AgBiOSe in P4/nmm / r²SCAN / calculated bandgap: 0.75 eV; vs experiment: band gap = 0.96 eV (powder, optical characterization)
In2Al3Sb5 in I-4m2, under an applied pressure of 1 GPa / HSE06 / calculated bandgap: 1.51 eV
GaAl3N4 in P-4m2 / GW (G0W0@HSE06) / calculated bandgap: 4.91 eV; vs experiment: Al0.75Ga0.25N (alloy, wurtzite, P63mc): band gap = 5.25 eV (film, 300 K, deep-UV photoluminescence)
Ti2CN4 in P-3m1, lattice parameters set to Hf2CN4 values / PBEsol / calculated bandgap: 0.72 eV
Ga2Al2PAs3 in Fmm2 / PBEsol / calculated bandgap: 1.16 eV
InSbSe3 in Cmc21, +3% uniaxial strain along [100] / LDA / calculated bandgap: 0.00 eV; vs experiment: unstrained InSbSe3 (α, orthorhombic): band gap = 1.1 eV
MgZnCd2Te4 in Cm, +3% biaxial strain in the (010) plane, other dimensions held / evGW0@PBEsol / calculated bandgap: 1.62 eV
Nb4C3N in P4/mmm, lattice parameters set to Hf4C3N values / PBEsol / calculated bandgap: 0.00 eV
Hf3TaP4 in P3m1 / HSE06 / calculated bandgap: 0.00 eV
TiNbN2 in Pmm2 / WC / calculated bandgap: 0.00 eV
Ca2Ni3 in P-3m1 / PBEsol+DMFT / calculated bandgap: 0.00 eV
ZrTiAl6 in P-6m2 / optB86b-vdW / calculated bandgap: 0.00 eV